{"formula": "Bi1 Ge7 Hf15 O60 Zr7", "sg": "Cm", "xc": "DFT-r2SCAN", "density [g/cm³]": 8.38, "energy above competing phases [meV/atom]": 24, "cohesive energy [eV/atom]": 6.95, "states at Fermi level [per eV per atom]": 0.00}
{"formula": "Zr6Hg2C5", "sg": "R-3m", "xc": "DFT-r2SCAN", "net magnetic moment [μB/atom]": 0.00}
{"formula": "Na2Mo3S4", "sg": "P-1", "case": "neutral S vacancy, S-rich", "xc": "DFT-r2SCAN", "formation energy [eV]": 3.72}
{"formula": "Sc2NI", "sg": "P63/mmc", "xc": "DFT-r2SCAN", "density [g/cm³]": 5.37, "energy above competing phases [meV/atom]": 261, "cohesive energy [eV/atom]": 4.86, "states at Fermi level [per eV per atom]": 0.32}
{"formula": "La9C48O8", "sg": "R-3m", "xc": "r2SCAN+rVV10", "formation energy [eV/atom]": -0.80}
{"formula": "CsTlBr4", "sg": "P21/c", "case": "neutral Tl vacancy, Tl-rich", "xc": "r2SCAN+rVV10", "formation energy [eV]": 3.42}
{"formula": "Bi6 Cl2 O3 Rb2 S6", "sg": "P-1", "xc": "r2SCAN+rVV10", "formation energy [eV/atom]": -1.05}
{"formula": "H1 Hf4 Mg4 N16 Zr8", "sg": "I4mm", "xc": "DFT-r2SCAN", "net magnetic moment [μB/atom]": 0.00}
{"formula": "Cl3 O6 Sb5", "sg": "R-3c", "xc": "DFT-HSE06", "formation energy [eV/atom]": -1.06}
{"formula": "N1 Y1", "sg": "Cmmm", "measured": "N1 Y1 (Fm-3m): formation enthalpy = -301 kJ/mol (298 K)", "xc": "DFT-r2SCAN", "formation energy [eV/atom]": -1.75}
{"formula": "rhombohedral Bi2Se3", "sg": "R-3m", "measured": "bulk modulus = 32.9 GPa (powder, equation-of-state fit)", "xc": "r2SCAN+rVV10", "bulk modulus [GPa]": 34}
{"formula": "double perovskite La2CoMnO6", "sg": "P21/c", "xc": "DFT-HSE06", "volume [Å³/atom]": 11.8}